Crystal & Space group & Functional & Result & experimental value \\
\hline
orthorhombic MgMoO4 (magnesium molybdate) & Cmcm & r2SCAN0 & theoretical E_g^dir 6.482 eV & MgMoO4 (C2/m): optical gap = 4.97 eV (the energy at which the edge's Urbach tails converge, from 100 to 500 K, by optical absorption, on a single crystal) \\
monoclinic PdPtI4 & Pc & DFT (PBEsol) & direction-averaged hole mass m_h (harmonic mean) 0.672 m0; G_H 9.95 GPa; VRH-averaged elastic modulus E 23.61 GPa; Poisson's ratio (Voigt–Reuss–Hill average) 0.186; polycrystalline longitudinal sound velocity 1.900 km/s & - \\
rhombohedral ordered Mg0.5Zn0.5O & R3m & DFT (PBE) & enthalpy of formation -2.01 eV per atom & - \\
hexagonal ordered Hg0.5Zn0.5Te & P6_3mc & PBEsol+D3(BJ) & theoretical E_gap 0.00 eV & - \\